Computed values

- ScNiZn3 (space group Pm-3m), neutral Zn interstitial, 30-atom cell: DFT-HSE06 electronic DOS in a window of about ±0.4 eV centered on the Fermi energy 0.329 states/eV per atom
- In₆Pd₂Rh (space group P3̄m1, no. 164): DFT-r2SCAN formation energy from the elements -0.45 eV per atom
- HfZr2N (space group Immm): MACE-MPA-0 (machine-learned potential) (remark: without LO-TO splitting) top zone-centre optical mode 475 cm^-1
- BaCoO₈Te₂(100) slab (space group C2/m, no. 12), 8.5 Å thin film: r²SCAN+rVV10 VBM depth below vacuum 6.13 eV
- SrAuF4 (space group I4/mcm), neutral Au-on-Sr antisite, 24-atom cell: optB88-vdW electronic DOS in a window of about ±0.4 eV centered on the Fermi energy 0.440 states/eV per atom
- B₂CCoRhY (space group I4̄m2, no. 119): DFT-HSE06 (remark: doubtful: it includes the strain energy of another functional's geometry) E_mix (ref. YRh₂B₂C and YCo₂B₂C, both I4/mmm) 4.264 meV/atom
- ordered Cs₀.₅K₀.₅CdP(112̄0) slab (space group P3̄m1, no. 164), 4.4 Å thin film: PBEsol+D3(BJ) (remark: doubtful: it includes the strain energy of another functional's geometry) γ_surf 0.57 J/m²
- InN₆Sc₄Y (space group P3m1, no. 156), Cd_Sc (site 3 of 4), sublattice concentration 1/12: DFT-HSE06 substitution energy E_sub 6.90 eV
- Ga₃NiSr(100) slab (space group I4mm, no. 107), 10.7 Å thin film: DFT-r2SCAN (remark: doubtful) electronic DOS in a window of about ±0.2 eV centered on the Fermi energy 0.560 states/eV per atom
- GaLaPt₂ (space group P6₃/mmc, no. 194): DFT (LDA) electronic DOS in a window of about ±0.2 eV centered on the Fermi energy 0.469 states/eV per atom
- Mg3RhPd2Ga3 (space group P-62m), Li substituting for Mg, 1 in 9: DFT-r2SCAN electronic DOS in a window of about ±0.4 eV centered on the Fermi energy 0.393 states/eV per atom
- Sc4Zr2Al2SiC (space group I4/mmm): DFT-r2SCAN vt (polycrystal) 4.093 km s⁻¹, Debye temperature from elastic constants 489.2 K
- A15 CoV₃, Ru_V, sublattice concentration 1/24: SG4 electronic DOS in a window of about ±0.4 eV centered on the Fermi energy 1.133 states/eV per atom
- ordered In₀.₅Ga₀.₅As₀.₃₇₅Sb₀.₆₂₅ (space group Pmm2, no. 25), neutral Asᵢ, 32-atom supercell: r²SCAN+D3(BJ) calculated highest occupied to lowest unoccupied eigenvalue gap 0.000 eV
- HfN₃TiZr (space group P2/m, no. 10), neutral V_Ti (site 1 of 2), pure-element reservoirs, 24-atom supercell: DFT (LDA) (remark: doubtful: it includes the strain energy of another functional's geometry) defect formation enthalpy ΔHf 4.27 eV
- Al₂Se₄Zn (space group I4₁/amd, no. 141), Sn_Al, sublattice concentration 1/8: DFT-HSE06 calculated width of the largest electronic gap close to EF 0.944 eV, calculated highest occupied to lowest unoccupied eigenvalue gap 0.000 eV [experiment: undoped Al2Se4Zn (I-4): band gap 3.52 eV (13 K, optical energy gap)]